{"compound": "ZrHf3N4", "space_group": "No. 221", "method": "WC", "DOS near EF (about ±0.2 eV) [states/eV per atom]": 0.320}
{"compound": "Ni3CoGeSi3", "space_group": "No. 6", "system": "under biaxial strain of +3% in the (010) plane", "method": "r2SCAN+rVV10", "DOS near EF (about ±0.2 eV) [states/eV per atom]": 0.297}
{"compound": "NbMoCo", "space_group": "Ima2", "method": "r2SCAN meta-GGA", "atomic volume [Å3/atom]": 14.6}
{"compound": "NiAgAl2", "space_group": "R3m", "method": "r2SCAN meta-GGA", "mean Fermi speed [10⁵ m/s]": 5.963}
{"compound": "Ga2SeS", "system": "2D sheet", "method": "revPBE", "remark": "doubtful", "conduction band minimum below the vacuum level [eV]": 3.85}
{"compound": "Re2CaBaH18", "space_group": "No. 164", "system": "under uniaxial strain of +2.4% in the [0001] direction", "method": "DFT (PBE)", "atomic volume [Å3/atom]": 9.4}
{"compound": "Sn5Li2", "space_group": "No. 127", "method": "PET-OMAD-S (machine-learned potential)", "atomic volume [Å3/atom]": 22.9, "experimental value": "volume = 23.56 Å³/atom (diffraction)"}
{"compound": "Ti3BaO6", "space_group": "No. 123", "system": "pressure: 3 GPa", "method": "DFT (PBEsol)", "net magnetic moment μ [μ_B/atom]": 0.17}
{"compound": "NiZrGe half-Heusler", "method": "DFT (PBEsol)", "formation energy [eV per atom]": -0.84}
{"compound": "Na6SiWO8", "space_group": "P2", "system": "+0.5% biaxial strain in the (100) plane", "method": "DFT (PBEsol)", "lattice parameter a [Å]": 5.264, "b-axis length [Å]": 6.660, "c [Å]": 5.647, "ρ_calc [g/cm^3]": 4.201, "⟨dNN⟩ [Å]": 1.955, "minimum distance from W to its nearest neighbors [Å]": 1.853}
{"compound": "Pb3GeSn2", "space_group": "Imm2", "method": "DFT (PBE)", "remark": "doubtful: it includes the strain energy of another functional's geometry", "formation energy [eV per atom]": 0.19}
{"compound": "GeSb2Te4", "system": "2D sheet, uniaxial strain εxx = +4%, x ∥ shortest lattice vector", "method": "PET-OMat-S (machine-learned potential)", "strain-induced change in total energy [meV per atom]": 5.913, "2D uniaxial stress σ (positive in tension) [N/m]": 2.056}